First-principles data

In the lab, unstrained NbLiO3 (R-3c) shows a volume of 10.29 Å³/atom (diffraction). Within PET-OMat-S (machine-learned potential), paraelectric NbLiO3 (+1.5% biaxial strain parallel to (0001)) is found to have a cell volume per atom of 11 Å³ per atom.

Within PBE, AlB5P6 (space group Cm) is found to have a cell volume per atom of 13 Å³ per atom.

Within PBEsol, ordered Mg0.5Hg0.5S (space group No. 160) (+3% biaxial strain parallel to (0001)) is found to have a cell volume per atom of 25 Å³ per atom.

AgYAs2 (space group No. 129) was studied in PBE, where its cell volume per atom equals 21 Å³ per atom.